A freestanding sheet of Bi2 S3 Sb2 Te3 (space group #8) (1-layer slab) was studied in PBE+D3(BJ), where its mean nearest-neighbour distance equals 2.818 angstrom, its thickness between the outermost atoms equals 7.271 angstrom, its unit cell dimension a equals 4.122 angstrom and its length of lattice vector b equals 7.132 angstrom.
CuPt-ordered InGaP2 (space group #160) was studied in HSE06@PBE, where its calculated minimum vertical band gap equals 1.398 eV. Measurements on InGaP2 (R3m) find a band gap of 1.85 eV (CuPt-ordered, 298 K, ordered alloy, smallest gap observed).
Within LDA, substitutional germanium on the arsenic site (Ge_As) (next to 3 Al and 1 Ga) in Al4 As5 Ga1 (space group #44) (10% Ge substitution) is found to have a unit cell dimension a of 4.002 angstrom, a length of lattice vector b of 20.04 angstrom, a lattice constant c of 5.611 angstrom, a mean distance between the dopant and its 4 nearest neighbours of 2.428 angstrom and a volume change per atom of 0.347 %.
Within PET-MAD-S 1.6 (machine-learned potential), cubic K2SiF6 is found to have a volume per atom of 14.5 Å^3/atom. Measurements on it find a volume of 14.47 Å³/atom (diffraction).
Ge3Sn3N8 (space group C2) was studied in PBEsol, where its unit cell dimension a equals 9.979 angstrom, its length of lattice vector b equals 7.179 angstrom and its lattice constant c equals 6.978 angstrom.
Ba4SeS3 (space group Pm-3m) was studied in PBE, where its longitudinal sound speed in the polycrystalline material equals 4.030 km/s, its transverse wave speed c_T in a polycrystalline solid equals 2.312 km/s and its Θ_D (elastic) equals 235.7 K.
Within PBE, substitutional carbon on the nitrogen site (C_N) (site 1 of 4) in Al3 Ga1 N4 (space group #156) (sublattice concentration 1/16) (remark: doubtful) is found to have a total spin moment m_s of the cell of 0.375 μB and a maximum site-projected spin moment of 0.235 μB.
Within PBE, HfSnGe3SiN8 (space group Pm) is found to have a calculated VBM–CBM gap of 1.41 eV.
Within LDA, Mg1 O4 Pb3 (space group #107) is found to have a calculated minimum vertical band gap of 2.201 eV.
A neutral barium vacancy (V_Ba) in Ba1 Si2 (space group #191) (36-atom host supercell) was studied in PBEsol, where its density of states N(E) averaged over approximately E_F ± 0.4 eV equals 0.559 states/eV per atom.
Within PET-OMAD-S (machine-learned potential), In3 P1 Sb2 (space group #119) is found to have a ΔH_f of -0.08 eV/atom.
Within PBEsol, a neutral silicon vacancy (V_Si) (site 1 of 4) in Ge1 N8 Si4 Sn1 (space group #6) (28-atom host supercell) is found to have a total spin moment m_s of the cell of 4 μB.